Relaxed structures from a DFT study of vanadium (V, which isn't a vacancy) on Ti's site in PbTiO3 (P4mm)

They can include metastable forms and reference structures, such as a clean host or a free molecule. Learned potentials proposed many of the starting structures, and made any amorphous part.

A periodic cell (O36Pb12Ti11V, charge +1), relaxed in r2SCAN with forces of up to 0.33 eV/Å left:
60
Lattice="7.6846 -3.8423 4.4826 3.8423 7.6846 -4.4826 -3.8423 7.6846 4.4826" pbc="T T T"
Pb 3.838 7.682 -4.4
O 3.857 5.784 -2.799
Ti 5.76 5.765 -2.337
O 1.931 1.922 -0.603
O 1.939 5.754 -0.585
O 5.762 5.764 -0.581
O 1.934 9.606 -0.59
Pb 0.002 3.846 0.079
Pb 3.843 3.84 0.089
Pb 7.681 3.84 0.114
Pb 0.005 7.685 0.1
Pb 3.811 7.66 0.122
Pb 7.709 7.654 0.117
Pb 0.001 11.525 0.106
Pb 3.81 11.551 0.121
O 5.741 0.008 1.681
O 1.92 0.075 1.695
O 0.076 1.919 1.687
O 3.768 1.922 1.69
O 7.681 1.925 1.703
O 1.916 3.773 1.686
O 5.74 3.835 1.687
O 9.625 3.852 1.684
O 0.004 5.739 1.675
O 3.828 5.743 1.687
O 7.691 5.755 1.699
O 1.918 7.673 1.703
O 5.752 7.688 1.685
O 0.01 9.602 1.679
O 3.847 9.604 1.69
O 1.92 11.539 1.705
V 1.921 1.918 2.093
Ti 5.767 1.92 2.135
Ti 9.614 1.922 2.135
Ti 1.913 5.757 2.14
Ti 5.755 5.765 2.139
Ti 9.609 5.758 2.139
Ti 1.925 9.604 2.149
Ti 5.762 9.606 2.168
O 1.925 1.923 3.761
O 5.779 -1.921 3.893
O 5.771 1.909 3.891
O -1.91 5.777 3.889
O 1.907 5.765 3.896
O 5.757 5.76 3.898
O 1.908 9.607 3.909
O 5.78 9.622 3.926
Pb 3.866 3.868 4.593
Pb 0.005 7.683 4.565
Pb 3.84 7.689 4.59
O 5.777 -0.015 6.159
O 3.834 1.908 6.159
O 1.914 3.836 6.162
O 5.762 3.837 6.156
O -0.013 5.779 6.165
O 3.839 5.767 6.157
O 5.77 7.694 6.166
Ti 5.76 1.919 6.61
Ti 1.921 5.761 6.614
Ti 5.772 5.767 6.609

A periodic cell (O36Pb12Ti11V, charge -1), relaxed in r2SCAN with forces of up to 0.12 eV/Å left:
60
Lattice="7.6846 -3.8423 4.4826 3.8423 7.6846 -4.4826 -3.8423 7.6846 4.4826" pbc="T T T"
Pb 3.849 7.691 -4.353
O 3.837 5.755 -2.788
Ti 5.759 5.793 -2.329
O 1.927 1.92 -0.587
O 1.924 5.755 -0.571
O 5.769 5.775 -0.562
O 1.938 9.611 -0.569
Pb 0.009 3.84 0.118
Pb 3.831 3.836 0.127
Pb 7.678 3.849 0.131
Pb 0.004 7.683 0.107
Pb 3.826 7.673 0.124
Pb 7.696 7.669 0.121
Pb 0.005 11.525 0.117
Pb 3.819 11.539 0.122
O 1.92 0.022 1.706
O 5.76 -0.009 1.687
O 0.026 1.92 1.7
O 3.815 1.92 1.704
O 7.672 1.914 1.692
O 1.92 3.819 1.708
O 9.6 3.838 1.699
O 5.763 3.852 1.691
O -0.005 5.767 1.683
O 3.846 5.77 1.692
O 7.698 5.77 1.69
O 1.921 7.682 1.693
O 5.763 7.701 1.691
O 0.004 9.602 1.682
O 3.847 9.604 1.701
O 1.92 11.532 1.695
Ti 5.736 1.921 2.146
Ti 9.6 1.92 2.141
Ti 5.768 5.768 2.139
Ti 9.64 5.762 2.146
Ti 1.922 9.607 2.147
V 1.918 1.919 2.16
Ti 1.915 5.736 2.15
Ti 5.767 9.611 2.171
O 1.921 1.92 3.84
O 5.78 -1.92 3.91
O 5.761 1.918 3.913
O -1.915 5.77 3.903
O 1.917 5.759 3.916
O 5.765 5.76 3.907
O 1.909 9.605 3.913
O 5.778 9.616 3.934
Pb 3.853 3.853 4.591
Pb -0.011 7.691 4.604
Pb 3.83 7.684 4.6
O 5.761 0.008 6.169
O 3.835 1.924 6.169
O 1.919 3.835 6.17
O 5.758 3.846 6.156
O 0.001 5.753 6.174
O 3.841 5.754 6.157
O 5.757 7.68 6.165
Ti 5.764 1.921 6.616
Ti 1.918 5.763 6.623
Ti 5.766 5.764 6.615

A periodic cell (O36Pb12Ti11V, atomic moments summing to 0.9 μB), relaxed in r2SCAN with forces of up to 0.16 eV/Å left:
60
Lattice="7.6846 -3.8423 4.4826 3.8423 7.6846 -4.4826 -3.8423 7.6846 4.4826" pbc="T T T"
Pb 3.854 7.694 -4.367
O 3.841 5.759 -2.792
Ti 5.761 5.785 -2.33
O 1.929 1.92 -0.601
O 1.926 5.763 -0.582
O 5.769 5.775 -0.574
O 1.937 9.605 -0.582
Pb 0.016 3.832 0.112
Pb 3.826 3.827 0.118
Pb 7.679 3.845 0.112
Pb 0.005 7.68 0.102
Pb 3.824 7.666 0.118
Pb 7.701 7.668 0.113
Pb 0.004 11.529 0.108
Pb 3.822 11.543 0.115
O 1.919 0.017 1.69
O 5.76 -0.005 1.687
O 0.019 1.915 1.684
O 3.824 1.919 1.687
O 7.676 1.917 1.69
O 1.918 3.826 1.688
O 5.764 3.847 1.69
O 9.599 3.839 1.692
O -0.003 5.763 1.681
O 3.841 5.766 1.691
O 7.695 5.766 1.689
O 1.92 7.68 1.692
O 5.762 7.694 1.69
O 0.005 9.602 1.677
O 3.845 9.603 1.696
O 1.922 11.535 1.692
Ti 5.745 1.92 2.145
Ti 9.604 1.919 2.139
Ti 5.766 5.767 2.138
Ti 9.632 5.76 2.143
Ti 1.922 9.607 2.146
V 1.919 1.92 2.175
Ti 1.914 5.742 2.15
Ti 5.764 9.61 2.164
O 5.774 -1.919 3.898
O 1.921 1.919 3.85
O 5.762 1.919 3.901
O -1.914 5.767 3.892
O 1.918 5.756 3.906
O 5.764 5.762 3.898
O 1.917 9.607 3.905
O 5.77 9.609 3.921
Pb 3.85 3.855 4.582
Pb -0.015 7.698 4.596
Pb 3.83 7.686 4.588
O 5.761 0.001 6.167
O 3.836 1.919 6.168
O 1.918 3.836 6.169
O 5.757 3.843 6.153
O -0.002 5.756 6.172
O 3.842 5.755 6.155
O 5.759 7.684 6.161
Ti 5.762 1.92 6.614
Ti 1.921 5.762 6.62
Ti 5.769 5.765 6.609

A periodic cell (O69Pb23Ti22V, charge +1), relaxed in r2SCAN:
115
Lattice="-11.5269 3.8423 0 0 -11.5269 4.4826 -3.8423 7.6846 8.9651" pbc="T T T"
Pb -11.536 3.841 0.071
O -3.838 -1.904 1.685
O -9.61 0.011 1.696
O -5.774 0.011 1.684
O -1.901 0.017 1.67
O -7.701 1.949 1.673
O -3.843 1.934 1.692
O -11.516 1.951 1.67
O -9.608 3.92 1.682
Ti -9.607 -1.923 2.136
Ti -5.764 -1.917 2.13
Ti -1.916 -1.912 2.128
Ti -9.609 1.92 2.128
Ti -5.774 1.929 2.132
Ti -1.928 1.923 2.125
O -9.606 5.763 3.748
O -9.607 -5.767 3.876
O -5.784 -5.77 3.898
O -1.915 -5.773 3.893
O -9.607 -1.945 3.896
O -5.772 -1.928 3.891
O -1.914 -1.918 3.887
O -9.609 1.92 3.879
O -5.779 1.929 3.889
O -1.921 1.921 3.876
Pb -7.683 -7.689 4.551
Pb -3.845 -7.686 4.577
Pb -11.527 -3.841 4.553
Pb -7.682 -3.845 4.553
Pb -3.84 -3.847 4.579
Pb -11.525 -0.006 4.58
Pb -7.689 -0.006 4.581
Pb -3.851 -0.003 4.581
Pb -11.553 3.818 4.59
Pb -7.666 3.817 4.592
Pb -3.845 3.841 4.584
O -5.789 -7.675 6.148
O -1.9 -7.698 6.148
O -5.784 -3.861 6.15
O -7.695 -1.947 6.149
O -7.697 5.764 6.149
O -11.454 -5.761 6.164
O -7.763 -5.765 6.16
O -3.847 -5.776 6.171
O -9.605 -3.917 6.16
O -1.913 -3.855 6.16
O -11.514 -1.946 6.153
O -3.847 -1.935 6.16
O -9.605 -0.01 6.172
O -5.772 -0.009 6.163
O -11.528 1.92 6.156
O -7.684 1.922 6.158
O -3.842 1.917 6.164
O -13.446 3.835 6.158
O -9.607 3.849 6.153
O -5.771 3.84 6.16
O -11.519 5.762 6.151
O -13.447 7.685 6.161
V -9.607 -5.765 6.57
Ti -5.761 -5.768 6.605
Ti -1.913 -5.774 6.61
Ti -9.604 -1.922 6.608
Ti -5.768 -1.932 6.607
Ti -1.925 -1.931 6.616
Ti -9.605 1.923 6.615
Ti -5.761 1.914 6.622
Ti -13.444 5.759 6.615
Ti -9.607 5.764 6.644
Ti -5.772 5.767 6.61
O -5.768 -5.77 8.356
O -13.438 -1.936 8.367
O -9.605 -1.929 8.359
O -5.774 -1.935 8.366
O -13.45 1.911 8.373
O -9.604 1.925 8.371
O -5.761 1.919 8.379
O -13.445 5.766 8.372
O -9.606 5.77 8.396
O -5.764 5.777 8.368
O -13.454 9.63 8.378
Pb -11.552 -3.82 9.072
Pb -7.663 -3.818 9.068
Pb -3.839 -3.844 9.059
Pb -11.524 0.006 9.062
Pb -7.685 0.009 9.069
Pb -3.843 -0.001 9.065
Pb -11.529 3.843 9.07
Pb -7.684 3.846 9.074
Pb -3.844 3.842 9.067
Pb -11.535 7.688 9.069
Pb -7.691 7.691 9.069
O -3.848 -5.764 10.646
O -9.607 -3.852 10.633
O -5.77 -3.84 10.637
O -11.532 -1.927 10.641
O -7.684 -1.927 10.643
O -3.847 -1.924 10.639
O -13.45 -0.003 10.637
O -9.606 -0.004 10.647
O -5.765 0 10.649
O -11.526 1.919 10.641
O -3.841 1.923 10.646
O -13.449 3.845 10.642
O -5.754 3.851 10.65
O -11.53 5.769 10.649
O -7.686 1.925 10.653
O -9.606 3.843 10.653
Ti -13.455 -1.915 11.099
Ti -9.607 -1.926 11.091
Ti -5.759 -1.918 11.099
Ti -13.45 1.922 11.087
Ti -9.61 1.92 11.101
Ti -5.762 1.924 11.098
O -9.615 -1.919 12.851
O -5.745 -1.92 12.861

A periodic cell (O69Pb23Ti22V, atomic moments summing to 0.9 μB), relaxed in r2SCAN with forces of up to 0.10 eV/Å left:
115
Lattice="-11.5269 3.8423 0 0 -11.5269 4.4826 -3.8423 7.6846 8.9651" pbc="T T T"
Pb -11.517 3.854 0.117
O -3.842 -1.924 1.684
O -9.608 0.004 1.685
O -5.762 0 1.685
O -1.924 -0.003 1.685
O -11.529 1.918 1.682
O -7.683 1.918 1.686
O -3.839 1.919 1.684
O -9.607 3.857 1.681
Ti -9.607 -1.917 2.137
Ti -5.763 -1.922 2.135
Ti -1.92 -1.921 2.136
Ti -9.607 1.937 2.137
Ti -5.761 1.921 2.136
Ti -1.906 1.92 2.136
O -9.605 5.762 3.842
O -9.607 -5.766 3.88
O -5.769 -5.767 3.897
O -1.927 -5.762 3.896
O -9.608 -1.922 3.895
O -5.761 -1.917 3.893
O -1.918 -1.916 3.895
O -9.607 1.927 3.895
O -5.765 1.926 3.896
O -1.914 1.921 3.894
Pb -7.696 -7.674 4.599
Pb -3.845 -7.686 4.592
Pb -11.517 -3.854 4.599
Pb -7.697 -3.857 4.597
Pb -3.847 -3.844 4.587
Pb -11.528 -0.006 4.586
Pb -7.688 -0.006 4.586
Pb -3.845 0.002 4.582
Pb -11.546 3.822 4.593
Pb -7.667 3.821 4.596
Pb -3.844 3.844 4.584
O -5.761 -7.689 6.167
O -1.925 -7.685 6.165
O -11.511 -5.764 6.165
O -7.7 -5.765 6.161
O -3.848 -5.763 6.164
O -9.604 -3.858 6.162
O -5.76 -3.842 6.165
O -1.923 -3.843 6.164
O -11.528 -1.918 6.164
O -7.682 -1.916 6.162
O -3.842 -1.917 6.162
O -9.606 -0.003 6.162
O -5.76 0.001 6.161
O -11.529 1.923 6.161
O -7.682 1.922 6.163
O -3.839 1.922 6.164
O -13.445 3.841 6.162
O -9.606 3.845 6.158
O -5.766 3.84 6.162
O -11.522 5.764 6.157
O -7.693 5.764 6.156
O -13.447 7.687 6.161
V -9.605 -5.764 6.647
Ti -5.779 -5.766 6.617
Ti -1.924 -5.765 6.611
Ti -9.605 -1.937 6.614
Ti -5.764 -1.921 6.612
Ti -1.925 -1.924 6.618
Ti -9.606 1.919 6.613
Ti -5.758 1.917 6.621
Ti -13.443 5.764 6.616
Ti -9.607 5.762 6.635
Ti -5.77 5.766 6.616
O -5.773 -5.768 8.375
O -13.446 -1.93 8.372
O -9.605 -1.932 8.373
O -5.77 -1.926 8.372
O -13.451 1.917 8.376
O -9.607 1.92 8.37
O -5.764 1.917 8.378
O -13.445 5.765 8.372
O -9.606 5.761 8.388
O -5.773 5.76 8.371
O -13.452 9.609 8.376
Pb -11.546 -3.823 9.073
Pb -7.668 -3.822 9.072
Pb -3.844 -3.844 9.062
Pb -11.525 0.003 9.063
Pb -7.687 0.004 9.068
Pb -3.845 0.003 9.069
Pb -11.529 3.844 9.071
Pb -7.685 3.841 9.073
Pb -3.843 3.845 9.073
Pb -11.529 7.691 9.076
Pb -7.683 7.687 9.077
O -3.847 -5.763 10.644
O -9.606 -3.85 10.638
O -5.768 -3.84 10.642
O -11.531 -1.924 10.642
O -7.684 -1.924 10.645
O -3.846 -1.922 10.64
O -13.451 -0.002 10.637
O -9.607 -0.005 10.644
O -5.766 -0.001 10.646
O -11.528 1.918 10.64
O -7.689 1.919 10.649
O -3.844 1.922 10.648
O -13.45 3.845 10.641
O -9.608 3.838 10.649
O -5.766 3.841 10.648
O -11.529 5.766 10.649
Ti -13.453 -1.915 11.101
Ti -9.607 -1.926 11.098
Ti -5.76 -1.918 11.104
Ti -13.45 1.922 11.091
Ti -9.611 1.917 11.105
Ti -5.766 1.921 11.104
O -9.603 -1.933 12.854
O -5.761 -1.924 12.861

A periodic cell (O36Pb12Ti11V, charge +1), relaxed in HSE06 with forces of up to 0.16 eV/Å left:
60
Lattice="7.6846 -3.8423 4.4826 3.8423 7.6846 -4.4826 -3.8423 7.6846 4.4826" pbc="T T T"
Pb 3.835 7.679 -4.377
O 3.858 5.787 -2.802
Ti 5.76 5.765 -2.329
O 1.93 1.922 -0.633
O 1.94 5.755 -0.615
O 5.764 5.767 -0.616
O 1.938 9.604 -0.62
Pb -0.003 3.848 0.101
Pb 3.848 3.842 0.109
Pb 7.681 3.839 0.144
Pb 0 7.684 0.127
Pb -0.001 11.527 0.134
Pb 3.812 7.655 0.161
Pb 7.712 7.656 0.159
Pb 3.812 11.554 0.158
O 5.739 0.012 1.675
O 1.92 0.087 1.69
O 0.087 1.919 1.685
O 3.755 1.921 1.687
O 7.68 1.927 1.702
O 1.917 3.759 1.683
O 5.739 3.834 1.68
O 9.629 3.855 1.681
O 0.007 5.737 1.671
O 3.826 5.739 1.681
O 7.691 5.755 1.698
O 1.918 7.672 1.696
O 5.753 7.686 1.688
O 0.009 9.602 1.674
O 3.846 9.603 1.688
O 1.921 11.54 1.698
V 1.921 1.917 2.102
Ti 5.768 1.922 2.145
Ti 9.615 1.925 2.145
Ti 1.913 5.757 2.147
Ti 5.754 5.763 2.149
Ti 9.609 5.758 2.151
Ti 1.924 9.605 2.155
Ti 5.763 9.606 2.179
O 1.924 1.92 3.713
O 5.776 -1.918 3.862
O 5.763 1.91 3.858
O -1.909 5.774 3.858
O 1.909 5.758 3.86
O 5.754 5.759 3.867
O 1.908 9.606 3.874
O 5.776 9.618 3.896
Pb 3.868 3.868 4.632
Pb 0.008 7.682 4.588
Pb 3.839 7.69 4.621
O 5.78 -0.017 6.156
O 3.835 1.909 6.162
O 1.914 3.838 6.163
O 5.764 3.837 6.154
O -0.014 5.783 6.16
O 3.838 5.767 6.154
O 5.772 7.695 6.162
Ti 5.763 1.919 6.62
Ti 1.92 5.763 6.624
Ti 5.772 5.769 6.62

A periodic cell (O36Pb12Ti11V, net moment 1 μB), relaxed in HSE06:
60
Lattice="7.6846 -3.8423 4.4826 3.8423 7.6846 -4.4826 -3.8423 7.6846 4.4826" pbc="T T T"
Pb 3.853 7.696 -4.331
O 3.84 5.761 -2.795
Ti 5.759 5.782 -2.327
O 1.928 1.921 -0.632
O 1.926 5.764 -0.617
O 5.771 5.776 -0.611
O 1.936 9.605 -0.616
Pb 0.013 3.832 0.146
Pb 7.679 3.842 0.15
Pb 0.005 7.679 0.138
Pb 0.002 11.532 0.144
Pb 3.831 3.828 0.151
Pb 3.82 7.66 0.157
Pb 7.705 7.663 0.154
Pb 3.818 11.55 0.156
O 1.92 0.012 1.679
O 5.76 -0.004 1.685
O 0.012 1.918 1.678
O 3.83 1.92 1.678
O 7.678 1.918 1.686
O 1.919 3.83 1.677
O 5.764 3.846 1.688
O 9.601 3.842 1.689
O -0.003 5.762 1.681
O 3.841 5.764 1.687
O 7.69 5.765 1.686
O 1.92 7.68 1.685
O 5.763 7.69 1.685
O 0.004 9.603 1.676
O 3.846 9.603 1.687
O 1.92 11.532 1.686
Ti 5.749 1.92 2.149
Ti 9.603 1.922 2.144
Ti 5.765 5.765 2.148
Ti 1.924 9.606 2.147
V 1.92 1.92 2.17
Ti 1.916 5.744 2.151
Ti 9.626 5.76 2.15
Ti 5.764 9.607 2.167
O 1.923 1.92 3.805
O 5.768 -1.92 3.865
O 5.756 1.922 3.866
O 1.923 5.75 3.867
O -1.915 5.764 3.862
O 5.764 5.761 3.867
O 1.921 9.605 3.866
O 5.766 9.605 3.884
Pb 3.858 3.861 4.629
Pb -0.013 7.699 4.632
Pb 3.832 7.69 4.625
O 5.76 0 6.166
O 3.837 1.918 6.165
O 1.918 3.836 6.165
O 5.761 3.842 6.156
O -0.003 5.758 6.17
O 3.84 5.758 6.159
O 5.76 7.686 6.162
Ti 5.762 1.921 6.625
Ti 1.919 5.762 6.628
Ti 5.769 5.767 6.617

A periodic cell (O36Pb12Ti11V, charge -1), relaxed in HSE06 with forces of up to 0.11 eV/Å left:
60
Lattice="7.6846 -3.8423 4.4826 3.8423 7.6846 -4.4826 -3.8423 7.6846 4.4826" pbc="T T T"
Pb 3.855 7.699 -4.301
O 3.826 5.739 -2.79
Ti 5.76 5.787 -2.328
O 1.922 1.918 -0.62
O 1.914 5.765 -0.618
O 5.772 5.781 -0.604
O 1.936 9.611 -0.608
Pb 0.005 7.682 0.139
Pb 3.838 7.685 0.144
Pb 7.687 7.689 0.14
Pb 0.007 11.527 0.147
Pb 3.838 11.527 0.144
Pb 0.013 3.833 0.176
Pb 3.825 3.831 0.179
Pb 7.68 3.848 0.152
O 1.916 -0.036 1.688
O 5.772 -0.017 1.69
O -0.032 1.919 1.688
O 3.875 1.922 1.686
O 7.677 1.908 1.672
O 9.585 3.831 1.692
O 1.921 3.88 1.685
O 5.781 3.856 1.688
O -0.01 5.783 1.688
O 3.858 5.783 1.688
O 7.689 5.773 1.673
O 1.919 7.691 1.672
O 5.772 7.695 1.686
O -0.004 9.603 1.682
O 3.844 9.603 1.692
O 1.916 11.521 1.676
Ti 9.594 1.921 2.14
Ti 5.773 5.767 2.146
Ti 9.632 5.766 2.148
Ti 1.922 9.605 2.141
V 1.92 1.921 2.243
Ti 5.738 1.922 2.151
Ti 1.923 5.74 2.151
Ti 5.767 9.609 2.152
O 5.769 -1.919 3.875
O 1.924 1.925 3.924
O 5.751 1.93 3.877
O 1.93 5.748 3.875
O -1.916 5.763 3.871
O 5.773 5.762 3.868
O 1.922 9.601 3.862
O 5.766 9.6 3.873
Pb 3.839 3.84 4.614
Pb 3.83 7.682 4.626
Pb -0.016 7.697 4.663
O 5.751 0.019 6.174
O 3.842 1.931 6.171
O 1.923 3.839 6.171
O 5.758 3.848 6.162
O 0.009 5.74 6.178
O 3.842 5.751 6.164
O 5.75 7.674 6.163
Ti 5.764 1.923 6.63
Ti 1.919 5.763 6.636
Ti 5.76 5.763 6.622

A periodic cell (O36Pb12Ti11V, charge -1, net moment 2 μB), relaxed in HSE06 with forces of up to 0.17 eV/Å left:
60
Lattice="7.6846 -3.8423 4.4826 3.8423 7.6846 -4.4826 -3.8423 7.6846 4.4826" pbc="T T T"
Pb 3.848 7.682 -4.314
O 3.827 5.735 -2.792
Ti 5.771 5.757 -2.337
O 1.918 1.916 -0.588
O 1.912 5.771 -0.62
O 5.772 5.761 -0.61
O 1.928 9.612 -0.618
Pb 7.681 3.852 0.144
Pb 3.883 7.723 0.121
Pb 7.625 7.74 0.112
Pb 0.003 11.521 0.149
Pb 3.901 11.474 0.113
Pb 0.007 3.839 0.176
Pb 3.833 3.849 0.169
Pb -0.002 7.688 0.151
O 1.915 -0.063 1.69
O 5.769 -0.009 1.698
O -0.043 1.918 1.681
O 3.881 1.923 1.684
O 7.678 1.911 1.673
O 9.586 3.832 1.688
O 1.926 3.906 1.692
O 5.776 3.852 1.694
O -0.005 5.786 1.696
O 3.862 5.785 1.691
O 7.683 5.768 1.674
O 1.922 7.697 1.668
O 5.772 7.688 1.696
O -0.012 9.601 1.693
O 3.839 9.603 1.694
O 1.916 11.513 1.672
Ti 9.595 1.915 2.146
Ti 9.609 5.775 2.139
Ti 1.917 9.607 2.146
Ti 5.765 9.608 2.136
V 1.919 1.922 2.152
Ti 5.75 1.923 2.15
Ti 1.931 5.768 2.15
Ti 5.776 5.768 2.155
O 5.768 -1.925 3.88
O 5.756 1.929 3.876
O -1.925 5.758 3.874
O 1.935 5.765 3.878
O 5.777 5.765 3.875
O 1.929 9.603 3.865
O 5.765 9.6 3.858
O 1.927 1.925 3.976
Pb 3.803 3.81 4.609
Pb 3.839 7.679 4.631
Pb -0.017 7.682 4.657
O 5.755 0.02 6.176
O 3.845 1.928 6.178
O 1.926 3.844 6.182
O 5.756 3.848 6.175
O 0.014 5.742 6.181
O 3.843 5.755 6.175
O 5.747 7.671 6.173
Ti 5.764 1.925 6.64
Ti 1.923 5.763 6.645
Ti 5.753 5.756 6.647

A periodic cell (O36Pb12Ti11V, charge +1), relaxed in DD-RSH-CAM with forces of up to 0.11 eV/Å left:
60
Lattice="7.6846 -3.8423 4.4826 3.8423 7.6846 -4.4826 -3.8423 7.6846 4.4826" pbc="T T T"
Pb 3.842 7.686 -4.353
O 3.86 5.785 -2.802
Ti 5.76 5.768 -2.331
O 1.931 1.922 -0.658
O 1.941 5.757 -0.631
O 5.761 5.764 -0.63
O 1.936 9.604 -0.635
Pb 0.005 3.841 0.125
Pb 3.839 3.836 0.131
Pb 0.004 7.685 0.147
Pb 7.681 3.84 0.161
Pb 3.811 7.657 0.174
Pb 7.708 7.653 0.173
Pb 0 11.527 0.152
Pb 3.812 11.552 0.171
O 5.743 0.013 1.675
O 1.921 0.093 1.687
O 0.092 1.919 1.682
O 3.749 1.921 1.684
O 7.68 1.929 1.705
O 1.918 3.754 1.681
O 5.74 3.833 1.681
O 9.627 3.856 1.681
O 0.007 5.739 1.671
O 3.825 5.743 1.68
O 7.691 5.756 1.701
O 1.922 7.671 1.699
O 5.752 7.686 1.695
O 0.011 9.603 1.674
O 3.847 9.603 1.695
O 1.924 11.541 1.701
V 1.921 1.917 2.089
Ti 5.767 1.921 2.142
Ti 9.617 1.926 2.143
Ti 1.911 5.755 2.145
Ti 5.753 5.761 2.147
Ti 9.611 5.757 2.148
Ti 1.925 9.605 2.152
Ti 5.761 9.605 2.184
O 1.924 1.92 3.679
O 5.774 -1.916 3.846
O 5.766 1.909 3.844
O -1.908 5.771 3.843
O 1.907 5.76 3.845
O 5.753 5.755 3.852
O 1.907 9.606 3.859
O 5.777 9.619 3.888
Pb 3.865 3.869 4.647
Pb 0.001 7.689 4.61
Pb 3.841 7.692 4.638
O 5.776 -0.018 6.153
O 3.834 1.908 6.17
O 1.914 3.837 6.171
O 5.762 3.835 6.151
O -0.015 5.779 6.158
O 3.837 5.767 6.153
O 5.773 7.697 6.161
Ti 5.764 1.918 6.618
Ti 1.918 5.765 6.621
Ti 5.774 5.77 6.61

A periodic cell (O36Pb12Ti11V, net moment 1 μB), relaxed in DD-RSH-CAM:
60
Lattice="7.6846 -3.8423 4.4826 3.8423 7.6846 -4.4826 -3.8423 7.6846 4.4826" pbc="T T T"
Pb 3.853 7.697 -4.315
O 3.842 5.762 -2.794
Ti 5.759 5.78 -2.328
O 1.928 1.921 -0.647
O 1.926 5.765 -0.632
O 5.77 5.775 -0.625
O 1.935 9.605 -0.63
Pb 0.014 3.831 0.162
Pb 3.83 3.827 0.166
Pb 7.679 3.842 0.165
Pb 0.005 7.679 0.153
Pb 3.821 7.661 0.172
Pb 7.704 7.663 0.169
Pb 0.002 11.533 0.16
Pb 3.819 11.55 0.171
O 1.92 0.009 1.677
O 5.761 -0.003 1.686
O 0.009 1.919 1.675
O 3.833 1.921 1.675
O 7.679 1.919 1.686
O 1.919 3.833 1.675
O 5.763 3.845 1.689
O 9.602 3.842 1.689
O -0.002 5.761 1.682
O 3.841 5.764 1.688
O 7.688 5.765 1.687
O 1.921 7.68 1.685
O 5.762 7.689 1.688
O 0.004 9.604 1.677
O 3.846 9.603 1.689
O 1.921 11.531 1.686
Ti 5.751 1.92 2.148
Ti 9.605 1.923 2.143
Ti 1.916 5.746 2.15
Ti 5.763 5.764 2.148
Ti 9.623 5.76 2.149
Ti 1.924 9.605 2.145
V 1.92 1.92 2.163
Ti 5.764 9.606 2.166
O 1.924 1.92 3.786
O -1.914 5.762 3.847
O 5.766 -1.919 3.85
O 5.757 1.922 3.852
O 1.923 5.75 3.853
O 5.763 5.76 3.854
O 1.922 9.605 3.851
O 5.766 9.604 3.871
Pb 3.857 3.86 4.646
Pb -0.014 7.7 4.647
Pb 3.831 7.691 4.641
O 5.76 -0.001 6.167
O 3.837 1.918 6.167
O 1.919 3.836 6.168
O 5.761 3.842 6.157
O -0.004 5.758 6.17
O 3.84 5.758 6.16
O 5.761 7.686 6.162
Ti 5.763 1.92 6.623
Ti 1.918 5.763 6.627
Ti 5.768 5.767 6.615

A periodic cell (O36Pb12Ti11V, charge -1), relaxed in DD-RSH-CAM with forces of up to 0.24 eV/Å left:
60
Lattice="7.6846 -3.8423 4.4826 3.8423 7.6846 -4.4826 -3.8423 7.6846 4.4826" pbc="T T T"
Pb 3.871 7.706 -4.287
O 3.826 5.738 -2.79
Ti 5.763 5.77 -2.33
O 1.924 1.92 -0.632
O 1.912 5.771 -0.633
O 5.772 5.768 -0.618
O 1.933 9.607 -0.63
Pb 7.671 7.699 0.147
Pb 0.028 3.82 0.203
Pb 3.81 3.823 0.204
Pb 7.681 3.847 0.157
Pb 0.003 7.677 0.162
Pb 3.859 7.693 0.151
Pb 0.006 11.536 0.158
Pb 3.858 11.518 0.151
O 1.915 -0.063 1.687
O 5.774 -0.013 1.695
O -0.045 1.917 1.676
O 3.888 1.922 1.68
O 7.68 1.912 1.673
O 9.585 3.831 1.689
O 1.922 3.907 1.687
O 5.783 3.854 1.693
O -0.01 5.785 1.695
O 3.858 5.785 1.695
O 7.686 5.769 1.676
O 1.921 7.695 1.671
O 5.774 7.688 1.688
O -0.006 9.605 1.678
O 3.84 9.603 1.684
O 1.917 11.517 1.672
Ti 5.746 1.921 2.15
Ti 9.596 1.918 2.145
Ti 5.771 5.768 2.146
Ti 9.622 5.767 2.139
Ti 1.92 9.606 2.14
Ti 5.766 9.608 2.132
V 1.92 1.921 2.241
Ti 1.923 5.758 2.154
O 1.929 9.602 3.846
O 5.763 9.598 3.842
O 5.763 -1.923 3.859
O 5.757 1.93 3.861
O -1.92 5.755 3.854
O 1.932 5.76 3.865
O 5.776 5.764 3.856
O 1.919 1.927 3.956
Pb 3.821 3.829 4.632
Pb 3.83 7.686 4.641
Pb -0.033 7.706 4.688
O 5.75 0.017 6.174
O 3.843 1.927 6.167
O 1.924 3.843 6.174
O 5.757 3.848 6.162
O 0.01 5.74 6.18
O 3.843 5.756 6.164
O 5.751 7.676 6.16
Ti 5.761 1.925 6.63
Ti 1.922 5.761 6.635
Ti 5.759 5.761 6.626
